Q: What does DFT (LDA) give for rock-salt PbTe in Fm-3m (-1% biaxial strain in the (001) plane)?
A: The average volume per atom is 31 A^3/atom.
Measurements on unstrained PbTe (Fm-3m) find a volume of 33.60 Å³/atom (diffraction).

Q: What does DFT-PBEsol give for monoclinic Ir₅Ni₂Pt in Pm, No. 6 (at p = 6 GPa)?
A: The average volume per atom is 13 A^3/atom.